DFT results

With OFR2, we obtain for Li2BaCrO4 [I-42m] (on the lattice of Li2SrCrO4) a largest spin moment on one atom of 1.720 μB.
With DFT-PBEsol, we obtain for Mg6S5Se [C2/m, No. 12] (remark: doubtful) a mean electron mass of 0.33 m_e.
Calculations on Pt2Co2GeSi3 [Pm] with MACE-MPA-0 (machine-learned potential) yield a lowest optical phonon at the zone centre (negative if imaginary) of 67.24 cm⁻¹.
With DFT (LDA), we obtain for IrFe3Hf4 [P4/mmm, No. 123] a net moment of 0.09 μB/atom.
With SCAN+rVV10, we obtain for LaFI2 [R3m, No. 160] a calculated smallest direct gap of 3.031 eV.
Calculations on IrAlF6 [R-3] with DFT-PBEsol yield a density of 6.025 g/cm³, a mean distance to the nearest neighbour of 1.840 Å, a lattice constant a of 4.920 Å, a lattice constant c of 13.14 Å and a mean distance from the Al site to its 6 nearest neighbours of 1.817 Å.
With DD-PBE0, we obtain for thortveitite-type indium disilicate (under uniaxial strain of +1.6% in the [001] direction) a calculated smallest direct gap of 5.939 eV.
Calculations on Hf2La2SiO9 [C2/m, No. 12] with SCAN (remark: doubtful: it includes the strain energy of another functional's geometry) yield an energy of formation of -3.76 eV/atom.
With BLYP, we obtain for NaScAs2O7 [C2] (+2% biaxial strain in the (001) plane, other dimensions held) an energy relative to the unstrained cell of 6.095 meV/atom and a mean in-plane stress, positive in tension of 3.316 GPa.
With MS1, we obtain for Mo2Ta3Nb4 [P-3m1, No. 164] (in the Nb4W3Mo2 lattice) (remark: doubtful) a density of states within about 0.2 eV of the Fermi level of 0.952 states/eV per atom.
Calculations on defect chalcopyrite mercury indium selenide with DFT-PBEsol yield a mean electron mass of 0.07 m_e.
With rVV10, we obtain for C4H2N4S4 [C2/c] (remark: doubtful) a hole mass (harmonic mean over directions) of 4.190 m_e.
With HSE06+D3, we obtain for C3H3N7S3 [P-1] a calculated band gap of 1.87 eV.
Calculations on Hg2Tl4SeTe [P2/m] with DFT-r2SCAN (remark: without LO-TO splitting) yield a top optical phonon of 97 cm-1.
Calculations on MgMnRu2 [R-3m] with DFT-r2SCAN yield a bulk modulus of 166 GPa.
Calculations on Ag2AlF5 [Immm] with DFT-PBEsol yield a shear modulus (Hill average) of 21.72 GPa, a Young's modulus (Hill average) of 59.46 GPa, a Poisson's ratio (Hill average) of 0.369, a longitudinal speed of sound in a polycrystal of 4.363 km/s and a transverse speed of sound in a polycrystal of 1.989 km/s.
Calculations on AuTl2K3O2Te [P-4m2, No. 115] with SevenNet-0 (machine-learned potential) yield a volume of 29.7 Å³/atom.
With DFT-PBEsol, we obtain for BiTl2O5 [C2/c, No. 15] (under uniaxial strain of -0.75% in the [100] direction) a volume of 15.2 Å³/atom.
Calculations on WCrZr2N4 [C2/m, No. 12] with DFT-r2SCAN yield a density of 9.154 g/cm³, a mean distance to the nearest neighbour of 2.154 Å, a lattice constant a of 9.857 Å, a lattice constant b of 3.139 Å, a lattice constant c of 5.689 Å and a β of the conventional cell of 102.1 °.
With DFT-HSE06, we obtain for Co2SrO3 [Cmmm, No. 65] ([001]–[010] shear strain: +2.25%) (remark: doubtful) a calculated band gap of 1.93 eV.
Calculations on Al2NP [R3m, No. 160] with DFT-PBEsol yield a volume of 15.0 Å³/atom.
With DFT-r2SCAN, we obtain for Sn2Ge3Se5 [Immm, No. 71] a calculated band gap of 0.00 eV. In the lab, Sn0.40Ge0.60Se (Pnma) shows a band gap of 1.05 eV (nanostructure, diffuse reflectance).
Calculations on bismuth selenobromide [P3m1, No. 156] with r²SCAN+D3(BJ) yield a lattice constant a of 4.130 Å, a lattice constant c of 6.432 Å, a density of 6.428 g/cm³ and a mean distance to the nearest neighbour of 2.915 Å. In the lab, BiSeBr (Pnma) shows a density of 6.94 g/cm³ (298 K, X-ray).
With DFT-PBEsol, we obtain for MoFeMn8Ti10 [I4/mmm, No. 139] an energy of formation of -0.26 eV/atom.